DFT results

## monoclinic AgNa2Se4U [P2/m, monoclinic]
r2SCAN+rVV10 results
g(EF): 0.45 per eV per atom

## monoclinic O7Rb6Si2 [P2_1/c, monoclinic]
r²SCAN results
Pugh's ratio B/G: 2.09
longitudinal speed of sound: 4.17 km s⁻¹
transverse speed of sound: 2.25 km s⁻¹
average elastic wave velocity vm: 2.52 km s⁻¹
Debye temperature (ΘD): 280 K
amorphous limit of the lattice thermal conductivity: 0.68 W/(m K)

## orthorhombic Bi4CaIn [Cmcm, orthorhombic]
r2SCAN+rVV10 results
density of states at the Fermi energy including spin-orbit interaction: 0.55 per eV per atom

## orthorhombic CoFe2 [Cmmm, orthorhombic]
r²SCAN results
avg. Bader charge (Fe): 0.13 e
avg. Bader charge (Co): -0.26 e

## tetragonal CuHf4In [P4/mmm, tetragonal]
r²SCAN results
real permittivity ε′ at 633 nm: 8.0
ε″(633 nm): 25

## monoclinic AcBr6Cs2Tl [P2_1/c, monoclinic]
r2SCAN+rVV10 results
atomic volume: 42.1 Å³/atom

## triclinic potassium trifluorostannate(II) (KSnF3) [P-1, triclinic]
r²SCAN results
atomic volume: 18.6 Å³/atom
experiment: volume 19.00 Å³/atom (293 K, diffraction)

## rhombohedral K3Mn2O8 [R-3m, rhombohedral]
r2SCAN+U results
plasma energy: 0.44 eV
Fermi velocity vF (rms): 0.66 ×10⁵ m/s
λ × ρ0: 174 ×10⁻¹⁶ Ω m²
plasma frequency along the direction where it is lowest: 0.40 eV
maximum plasma energy ħω_p: 0.52 eV
ρλ along the most favorable axis: 137 ×10⁻¹⁶ Ω m²